crystal, space group, system, functional, remark, result, experiment
hexagonal Mo1 Ru6 W1, "P-6m2, hexagonal", -, PET-OMAD-S (machine-learned potential), -, lowest optical phonon frequency at Γ (imaginary shown as negative) 92.76 cm^-1, -
trigonal Cu5 Fe1 Se6, "P3m1, trigonal", -3% equibiaxial strain in (0001), PET-OMat-S (machine-learned potential), -, volume per atom 19 Å³/atom, -
trigonal La1 O3 Ti1, "P-3m1, trigonal", under 2.5 GPa, PBE, -, total magnetic moment per atom 0.2 μB/atom, "La1 O3 Ti1 (phase not stated) at ambient pressure: saturation moment per atom 0.0014 μB (polycrystal, 4.2 K, weak ferromagnet, approximate value)"
hexagonal delafossite CuScO2, -, -1% equibiaxial strain in (0001), PBE, -, electron effective mass m* 1.11 m₀, -
cubic Cs2 F6 Si1, "Fm-3m, cubic", "ε_[111] = +2%, uniaxial", r2SCAN+D3(BJ), -, "lowest optical phonon frequency at Γ (imaginary shown as negative) 66.06 cm^-1; relative permittivity εr (electronic contribution, averaged over directions) 1.981; directionally averaged long-wavelength refractive index 1.408; birefringence n∥ − n⊥ relative to the optic axis 0.000", unstrained Cs2 F6 Si1 (Fm-3m): refractive index 1.3847 (at 589 nm)
cubic Au2 Co1 Sn1, "Fm-3m, cubic", -, r2SCAN, -, total magnetic moment per atom 0.5 μB/atom, -
hexagonal Ni1 Pd1, "P-6m2, hexagonal", -, PET-OMat-S (machine-learned potential), -, lowest optical phonon frequency at Γ (imaginary shown as negative) 112.7 cm^-1, -
cubic LaAlO3, "Pm-3m, cubic", +4.5% equibiaxial strain in (111), PET-MAD-S 1.6 (machine-learned potential), without LO-TO splitting, highest-frequency Γ mode without LO–TO splitting 582 cm^-1, -
monoclinic Al1 In3 Sb4, "Pm, monoclinic", -, PBEsol, doubtful: the gap is so narrow that the bands may be crossed or inverted, computed minimum direct energy gap 0.049 eV, -
trigonal In4 S2 Se1 Te1, "P3m1, trigonal", -, PBE+D3, -, lowest optical phonon frequency at Γ (imaginary shown as negative) 19.23 cm^-1, -
cubic Al2 Co1 Pt1, "Fm-3m, cubic", -, LDA, -, formation enthalpy -0.8 eV atom⁻¹, -
monoclinic Al3 As2 In3 P4, "Cm, monoclinic", -, PBEsol, -, electron effective mass m* 0.09 m₀, -
rhombohedral Al1 Co1 Pt2, "R3m, rhombohedral", -, rSCAN, -, total magnetic moment per atom 0.5 μB/atom, -
Ga2NSb, R3m, -, PBEsol, -, density 6.399 g/cm³; average nearest-neighbor distance 2.279 Å; unit cell dimension a 3.150 Å; lattice constant c 49.86 Å; N-site bond length averaged over the 4 nearest neighbours 1.946 Å, -
trigonal Al10 Mo1 W1, "P312, trigonal", under 8 GPa, PW91, -, density of states N(E) averaged over approximately EF ± 0.4 eV 0.171 states/eV per atom, -
NbWO5, Amm2, +2.4% biaxial strain in the (001) plane, PBE, -, density of states N(E) averaged over approximately EF ± 0.2 eV 0.492 states/eV per atom; strain energy 22.16 meV per atom; average in-plane stress (tensile positive) 10.36 GPa, -
CdSnO2, Imma, -, LDA, doubtful: it includes the strain energy of another functional's geometry, formation enthalpy -1.2 eV atom⁻¹, -
B1 InN, -, -, PBE, without LO-TO splitting, highest-frequency Γ mode without LO–TO splitting 250 cm^-1, "InN (F-43m): highest zone-centre phonon 457 cm⁻¹ (film, Raman scattering)"
orthorhombic Ag2 Ge1 Ni1 O4, "Pmm2, orthorhombic", -, PBE+U, -, computed band gap 0.0 eV, -
trigonal Ge2 Sn1, "P-3m1, trigonal", -, PBE, -, density of states N(E) averaged over approximately EF ± 0.2 eV 0.099 states/eV per atom, -
monoclinic Cd1 Mg1 Te4 Zn2, "Cm, monoclinic", -, PW91, doubtful: it includes the strain energy of another functional's geometry, formation enthalpy -0.6 eV atom⁻¹, -
rhombohedral Hg1 Mg1 Se1 Te1, "R3m, rhombohedral", -, PBE, -, density 5.620 g/cm³; average nearest-neighbor distance 2.719 Å; unit cell dimension a 4.493 Å; lattice constant c 21.87 Å; Mg-site bond length averaged over the 4 nearest neighbours 2.712 Å, -
monoclinic Ga1 O7 V1 Y2, "Cm, monoclinic", -, PBEsol, -, volume per atom 14 Å³/atom, -
monoclinic Ge1 In1 O7 Sc1 Si1, "C2, monoclinic", "C2 chemical order, 100% hetero-pairs", r2SCAN, -, energy relative to the P1 ordering 0.747 meV per atom, -